Simulation summary

Experimentally, undoped CuInS2 (chalcopyrite, I-42d) has a band gap of 1.5 eV. Within r²SCAN, a P_In center in roquesite (CuInS2) (sublattice concentration 1/8) is found to have a computed widest gap in the density of states around EF of 0.467 eV and a computed HOMO-LUMO gap of 0.467 eV.

The (100) surface of ordered Cd0.6Hg0.4Se0.2Te0.8 (space group Imm2, #44) (4.6-Å-thick slab) was studied in PBEsol+D3(BJ), where its ionization potential equals 5.3 eV.

A Pb_Al center (site 1 of 3) in Mg5Al9 (space group R-3m, #166) (sublattice concentration 1/36) was studied in GGA-PBEsol, where its substitutional energy equals 0.5 eV.

Pt6Al7InSi (space group P1) was studied in LDA, where its density of states N(E) averaged over approximately EF ± 0.4 eV equals 0.196 states/eV per atom.

Within GGA-PBEsol, a (001) film of MoCoNi2 (about 8 Å thick ({0001} on the underlying hexagonal axes)) is found to have a density of states N(E) averaged over approximately EF ± 0.2 eV of 0.856 states/eV per atom.

The (110) surface of Sr3CaS4 (space group P4/mmm) (11.8 Å film) was studied in r²SCAN, where its ionization potential equals 4.8 eV.

Within PET-OMAD-S (machine-learned potential), ordered InP0.6Sb0.4 (space group C2, #5) is found to have a formation enthalpy of -0.1 eV atom⁻¹.

The (010) surface of CoNiCu4 (space group Cm, #8) (6.1-Å-thick slab) was studied in GGA-PBEsol, where its WF equals 4.6 eV.

In experiments on GaP (wurtzite, P63mc), the band gap is 2.13 eV (nanostructure, 4 K). Cl substituting for P in wurtzite GaP (space group P63mc) (1 in 18) was studied in HSE, where its computed widest gap in the density of states around EF equals 1.561 eV.

A Pd_Ni center in LaIr3Ni2 (space group P6/mmm, #191) (sublattice concentration 1/12) was studied in r2SCAN+rVV10, where its density of states N(E) averaged over approximately EF ± 0.4 eV equals 0.845 states/eV per atom.

Ag3Cu7 (space group P4mm, #99) was studied in HSE (remark: doubtful: it includes the strain energy of another functional's geometry), where its formation enthalpy equals 0.1 eV atom⁻¹.

An Y_Ba center in BaCrS2 (space group P4/nmm, #129) (sublattice concentration 1/8) was studied in r²SCAN, where its computed widest gap in the density of states around EF equals 0.387 eV and its computed HOMO-LUMO gap equals 0.000 eV.

Within r2SCAN+SOC, NbPt7 (space group C2/m, #12) is found to have a density of states N(E) averaged over approximately EF ± 0.4 eV of 0.779 states/eV per atom.

SnPb2O4 (space group P1) was studied in HSE, where its computed electronic band gap equals 2.9 eV.

The (110) surface of PdNi4 (space group I4/m, #87) (8.0-Å-thick slab) was studied in r²SCAN, where its mean NN distance equals 2.430 Å, its extent of the slab's atomic coordinates along the surface normal equals 6.978 Å and its minimum nearest-neighbour distance equals 2.402 Å.

Within HSE, a neutral C vacancy in Cr4AuGaC2 (space group P-6m2) (32-atom cell, from the pure elements) (remark: doubtful: it includes the strain energy of another functional's geometry) is found to have a ΔEf of 0.5 eV.

Within r²SCAN, Y2Au2Zn3 (space group C2/m, #12) is found to have a lattice constant a of 9.898 Å, a cell parameter along the b axis of 4.483 Å, a unit-cell parameter c of 6.559 Å, a D_calc of 9.323 g cm⁻³, a mean NN distance of 2.712 Å and an interaxial angle β in the conventional cell of 110.0 deg.

CaMgTaN3 (space group P2_1/m, #11) was studied in r2SCAN-L, where its hole effective mass (harmonic mean over directions) equals 0.848 m0.

The (010) surface of Pd2AsTe (space group P2_1/c, #14) (12.9-Å-thick slab) was studied in HSE, where its computed electronic band gap equals 0.0 eV.

Within DD-PBE0, BaSr2CaSb2O (space group I4mm, #107) is found to have a computed electronic band gap of 1.6 eV.

Within GGA-PBEsol, CaScB4 (space group P6/mmm, #191) is found to have a c33 of 329.1 GPa, a c44 of 127.7 GPa, a Poisson's ratio (Voigt–Reuss–Hill average) of 0.138, a polycrystalline longitudinal elastic wave velocity vl of 10.51 km/s, a transverse sound velocity vt of the polycrystalline aggregate of 6.814 km/s and a θD from the mean sound velocity of 1006 K.

The (10-10) surface of Pd2AgZn6 (space group P-62m, #189) (12.8-Å-thick slab) was studied in vdW-DF-C09 (remark: doubtful: it includes the strain energy of another functional's geometry), where its γ_surf equals 1.8 J m-2.

Within GGA-PBEsol, SrAgIn2 (space group R-3m, #166) is found to have a formation enthalpy of -0.3 eV atom⁻¹.

Cd2Zn6Se5STe2 (space group Cm) was studied in PET-OMat-S (machine-learned potential), where its transverse sound velocity vt of the polycrystalline aggregate equals 2.067 km/s and its θD from the mean sound velocity equals 231.8 K.

Within TM, CuHg2AlSe4 (space group I-4) (remark: doubtful: the gap is so narrow that the bands may be crossed or inverted) is found to have a computed electronic band gap of 0.0 eV.

Within HSEsol, the (001) surface of Ca2WO5 (space group C2, #5) (10.7-Å-thick slab) is found to have a computed electronic band gap of 5.1 eV.

Within HSE03, Y2NiAs2 (space group P63/mmc) is found to have a density of states N(E) averaged over approximately EF ± 0.2 eV of 0.220 states/eV per atom.

Within GGA-PBEsol, a K_Eu center in EuPt4In (space group F-43m, #216) (sublattice concentration 1/4) is found to have a density of states N(E) averaged over approximately EF ± 0.4 eV of 1.256 states/eV per atom, a spin polarisation near the Fermi level of 68.22 %, a total spin magnetic moment of the cell of 19.69 μ_B and a largest local spin magnetic moment μ_spin of 6.586 μ_B.

Within r²SCAN, a neutral V_Sc center in Mg2Sc2Au2AgZn (space group P-4m2, #115) (32 atoms per supercell) is found to have a mean radial displacement of the defect's first coordination shell (positive outward) of -0.436 Å and a largest host-atom relaxation distance of 1.056 Å.

Sr6Pt2Au (space group P-31m, #162) was studied in PET-OMat-S (machine-learned potential), where its formation enthalpy equals -0.6 eV atom⁻¹.

Within HSE, Mg2Pd9In (space group P4/mmm) is found to have a density of states N(E) averaged over approximately EF ± 0.4 eV of 0.591 states/eV per atom.

A neutral V_Te center (next to 2 Cd and 2 Zn) in ordered Cd0.75Zn0.25S0.75Te0.25 (space group P1, #1) (32-atom supercell, referenced to the pure elements) was studied in PET-OMat-S+D3(BJ) (machine-learned potential), where its ΔEf equals 2.4 eV.